Within hybrid DFT (HSE06), Li2Ba4TiTcO6F6 in No. 139 is found to have a computed band gap of 2.6 eV. Mg3NTe2 in P21/m was studied in r2SCAN+rVV10, where its computed band gap equals 0.0 eV. Within DFT (r2SCAN), the (221) surface of Co3Si in Cmcm is found to have a workfunction of 5.0 eV. BaU2O6 in Pbcn was studied in r2SCAN+U, where its largest atomic magnetic moment equals 0.82 μB, its saturation magnetisation μ_0M_s equals 0.00 T and its energy of the lowest non-ferromagnetic order relative to the ferromagnetic state equals -4 meV per magnetic atom. Fe2PdSb6 in No. 58 was studied in r2SCAN+rVV10, where its volumetric mass density equals 8.29 g/cm^3, its E_hull (compound itself excluded from the hull) equals 44 meV per atom, its energy of cohesion equals 3.54 eV per atom and its DOS at E_F equals 0.23 per eV per atom. Within DFT (r2SCAN), Cd2BeO3 in No. 113 is found to have a computed band gap of 0.0 eV. Within DFT (r2SCAN), W2Fe8Si5 in No. 136 is found to have a magnetization M of 1.2 Bohr magnetons per atom. Within DFT (r2SCAN), NaFeCr4S8 in No. 216 is found to have a V/N of 19 A^3/atom. Within DFT (r2SCAN), Ti3ZnC2 in No. 194 is found to have a shear modulus of 99.6 GPa and a modulus of elasticity of 246 GPa. V2P4S13 in No. 2 was studied in r2SCAN+rVV10, where its computed band gap equals 0.8 eV. ordered Hf0.25Zr0.25Ti0.5Mn2 in No. 160 was studied in DFT (r2SCAN), where its largest atomic magnetic moment equals 2.97 μB, its saturation magnetisation μ_0M_s equals 0.51 T and its absolute DOS spin polarization at E_F equals 37 %. MnCoGa2 in No. 123 was studied in DFT (r2SCAN), where its magnetization M equals 0.6 Bohr magnetons per atom. In experiments on MnCoGa2 (Fm-3m), the saturation moment per atom is 0.335 μB (5 K, magnetometry).